- (10-10)-oriented intermetallic La3Pt2NiIn3 surface [#189], 13.1 Å slab: PBEsol calculated band-gap energy 0.00 eV
- zirconium tungsten molybdenum nitride ZrW2MoN2 [#99], (110) facet, 6.4 Å slab: HSE06 DOS within ~0.2 eV of EF 0.490 states/eV per atom
- calcium ruthenium oxide Ca2Ru3O8 [#1]: SCAN calculated largest gap near EF 0.252 eV, calculated gap between the highest occupied and lowest unoccupied levels 0.252 eV
- PdNi3B2 [Fmm2], neutral Pd vacancy, 36-atom cell: r²SCAN-L DOS within ~0.4 eV of EF 0.616 states/eV per atom
- intermetallic CoRh4PtNi2 [#8]: r2SCAN DOS within ~0.4 eV of EF 1.073 states/eV per atom, spin polarisation of the electronic states near the Fermi level -27.03 %, maximum local spin moment 2.231 μ_B, enthalpy of mixing ΔH_mix from the Cm end members Co5PtNi2 and Rh5PtNi2 -0.402 meV atom⁻¹
- beryllium monoxide (BeO) [#136]: DSH calculated largest gap near EF 11.03 eV, calculated gap between the highest occupied and lowest unoccupied levels 11.03 eV [lab value: BeO (wurtzite, P63mc): band gap = 10.6 eV]
- ZrTa5Al2C4 [P-3m1], W substituting for Ta (site 3 of 3), 1 in 20: HSE06 DOS within ~0.4 eV of EF 0.197 states/eV per atom
- CsI2Br [Pnma], (001) surface, 14.5 Å film: TASK ionization potential 6.38 eV
- tantalum tungsten germanide TaWGe [#189]: r2SCAN DOS within ~0.2 eV of EF 0.300 states/eV per atom
- WMo3S6Te2 [#6], H_i^{0} center, simulation box of 24 atoms: r²SCAN+rVV10 maximum host-atom displacement 0.070 Å
- intermetallic Cu2ZnAl2 [#13], Mg_Zn center, 1/6 substitution: r²SCAN+D3(BJ) DOS within ~0.4 eV of EF 0.228 states/eV per atom
- calcium hafnium oxide (CaHfO3) [#148], (11-20) facet, 5.5 Å slab: HSE06 calculated band-gap energy 5.08 eV
- potassium lutetium oxide KLuO2 [#194], H_i^{0} center, supercell size: 32 atoms, reference: pure elements: SevenNet-l3i5 (machine-learned potential) defect formation energy 1.76 eV
- intermetallic TaRu2RhAl2 [#99]: LAK DOS within ~0.4 eV of EF 0.354 states/eV per atom
- Ni8In2P [P4/mmm], S substituting for P, 1 in 4: r2SCAN a 3.661 Å, length of lattice vector c 10.10 Å, ⟨d⟩ from the doped site to its 8 NNs 2.223 Å, per-atom volume change ΔV/V0 -0.006 %
- intermetallic ZrCuGa [#187], Ga_Zr^{0} center (site 2 of 2), supercell size: 36 atoms, reference: pure elements: HSE06 (remark: doubtful: it includes the strain energy of another functional's geometry) defect formation energy 2.05 eV
- intermetallic MgIn2Bi [#123], Bi_In^{0} center, simulation box of 32 atoms: r²SCAN+D4+SOC DOS within ~0.4 eV of EF 0.409 states/eV per atom
- zirconium titanium manganese sulfide Zr2TiMnS6 [#146], Cd_Mn center, 1/4 substitution: HSEsol (remark: doubtful) total spin magnetic moment of the cell 9.008 μ_B, maximum local spin moment 4.295 μ_B
- InAl3As4 [I212121], neutral As vacancy (next to 3 Al and 1 In), 32-atom cell, from the pure elements: r2SCAN defect formation energy 3.79 eV
- intermetallic VPd3 [#221], In_V center, 1/8 substitution: HISS maximum local spin moment 2.486 μ_B
- (110)-oriented HgGeSe surface [#31], 6.6 Å slab: PBEsol average nearest-neighbor distance 2.603 Å, separation of the film's two opposite outermost atomic planes 4.413 Å, minimum atomic pair distance r_min 2.509 Å
- TaPt2Si3 [Pmc21], (110) surface, 10.0 Å film: r2SCAN E_surf 1.92 J/m^2
- LiMnO4 [Cmcm], Mg substituting for Li, 1 in 8: r2SCAN ΔE_sub -2.23 eV
- intermetallic Nb8MoRh7 [#107], middle impurity pair: HSE06 (remark: doubtful: it includes the strain energy of another functional's geometry) pair interaction energy E_int (negative values indicate attraction) -0.302 eV
- intermetallic Fe2Al [#141]: r2SCAN cell volume per atom 12.5 Å³ per atom
- intermetallic Ta2VRu5 [#55], Ta_V^{0} center, simulation box of 32 atoms: SCAN DOS within ~0.4 eV of EF 0.474 states/eV per atom
- intermetallic Sc4RhNi2Zn [#166], Ru_Rh center, 1/4 substitution: r²SCAN+rVV10 DOS within ~0.4 eV of EF 0.592 states/eV per atom
- LuScO3 [P63/mmc], (11-20) surface, 5.3 Å film: PBEsol ionization potential 4.55 eV
- scandium bismuth oxide Sc4Bi2O [#139], (100) facet, 10.7 Å slab: LDA electron work function 3.57 eV
- Pd8AuIn2 [C2/m], (110) surface, 7.7 Å film: r2SCAN E_surf 1.56 J/m^2
- HfWPd2Si2 [Pmn21]: r2SCAN formation energy per atom -0.59 eV per atom
- Zr2AlN [R-3m], (11-20) surface, 8.0 Å film: PBEsol electron work function 3.28 eV